Computed values

At the DFT (PBEsol) level, ordered La2Cu4GeSb2.5P0.5 (I-42m, no. 121) shows an atomic volume of 20 Å3/atom. At the DFT (PBEsol) level, Zr6CuAs2 (P-62m) shows an atomic volume of 19 Å3/atom. At the DFT-LDA level, SrMg2F6 (P-31m) shows an atomic volume of 13 Å3/atom. According to DFT (PBEsol), alpha-cristobalite GeO2 (P41212) has an atomic volume of 15 Å3/atom. In the lab, GeO2 (P42/mnm) shows a volume of 9.21 Å³/atom (diffraction). At the SCAN+rVV10 level, Ti3Nb2Al2 (R-3m) shows an atomic volume of 17 Å3/atom. According to PET-OMat-S (machine-learned potential), zinc-blende aluminum nitride has an atomic volume of 11 Å3/atom. When AlN (P63mc) is measured, the volume is 10.43 Å³/atom (diffraction). At the optB88-vdW level, LuClBr2 (C2/m, no. 12) shows an atomic volume of 30 Å3/atom. At the DFT (r2SCAN) level, MgAgSn (I4/mmm, no. 139) shows an atomic volume of 22 Å3/atom. According to DFT (r2SCAN), Tl2RuCl2Br4 (C2/m, no. 12) has an atomic volume of 29 Å3/atom. According to DFT (PBEsol), CaSb (R3m) has an atomic volume of 32 Å3/atom. According to r2SCAN+D3(BJ), SbAs3Se6 (Pmc21, no. 26) has an atomic volume of 25 Å3/atom. According to DFT (PBEsol), LaRuIrAsP (C2221, no. 20) has an atomic volume of 18 Å3/atom. At the SevenNet-0 (machine-learned potential) level, TaV3Ga2C2 (P3m1, no. 156) shows an atomic volume of 13 Å3/atom. According to PET-OMat-S (machine-learned potential), TiV3O8 (Immm) has an atomic volume of 10 Å3/atom. At the hybrid DFT (HSE06) level, CsAcSSe (R3m, no. 160) shows an atomic volume of 37 Å3/atom. According to MACE-MPA-0 (machine-learned potential), TaWB2 (Pm, no. 6) has an atomic volume of 11 Å3/atom.